DFT results

Compound, Symmetry, Case, experiment, Functional, Average volume per atom [A^3/atom]
MgLaPd2Al, I-4m2, -, -, PET-OMat-S (machine-learned potential), 21
Zn3STeSe, Cc, -, -, DFT-PBEsol, 23
SrMgZn2Ge2, P-3m1, -0.8% biaxial strain in the (0001) plane, -, r2SCAN+rVV10, 20
SnGe2C, R3m, at 2 GPa, -, r2SCAN+SOC, 19
Nb2AuC, "R-3m, no. 166", -, -, DFT (r2SCAN), 15
ZrTiHf2O8, "Immm, no. 71", -, -, DFT (r2SCAN), 12
InGa2AlSb4, R3m, -, -, r2SCAN+rVV10, 30
Al2In2PAs3, C2/m, -, -, BEEF-vdW, 21
ScTi2Al4, "I4/mmm, no. 139", -, -, DFT (r2SCAN), 17
Ga5PN2Sb2, "R3m, no. 160", -, -, r2SCAN+D4, 19
ZrZnInAl, "Pmmm, no. 47", -, -, hybrid DFT (HSE06), 18
ordered Sc0.5Al0.5N, "Pmmn, no. 59", -, -, PET-OMAD-S (machine-learned potential), 10
Hg4SSeTe2, "P3m1, no. 156", -, -, r2SCAN+SOC, 31
B2 nickel monoaluminide, -, -2% [110] uniaxial strain, unstrained NiAl (Pm-3m): volume = 11.96 Å³/atom (diffraction), DFT (LDA), 11
Ba2IrO3, "Immm, no. 71", -, -, HSEsol, 17
Cs3NaMo2O8, P-3m1, -, -, DFT-PBEsol, 20
NbNiGe, P4/nmm, -, -, PET-OMat-S (machine-learned potential), 15
monoclinic gallium oxide, -, under 5 GPa, "Ga2O3 (C2/m) at ambient pressure: volume = 10.44 Å³/atom (273 K, diffraction)", DFT-PBEsol, 10
rock-salt strontium oxide, -, (001)-plane biaxial strain: +1.6%, unstrained SrO (Fm-3m): volume = 17.18 Å³/atom (diffraction), r2SCAN+D3(BJ)-ATM, 17
HfCuGaAl, "Pmmm, no. 47", -, -, PET-OMAD-S (machine-learned potential), 15
Lu3Ni2O6, I4/mmm, -, -, PET-OMat-S (machine-learned potential), 12
In2Ga2S3Te, P3m1, -, -, MACE-MPA-0+D3(BJ) (machine-learned potential), 27
ordered In0.8Al0.2Sb, "I-4m2, no. 119", -, -, AM05, 34
Co4HfNbSi4, "Cmmm, no. 65", -, -, hybrid DFT (HSE06), 13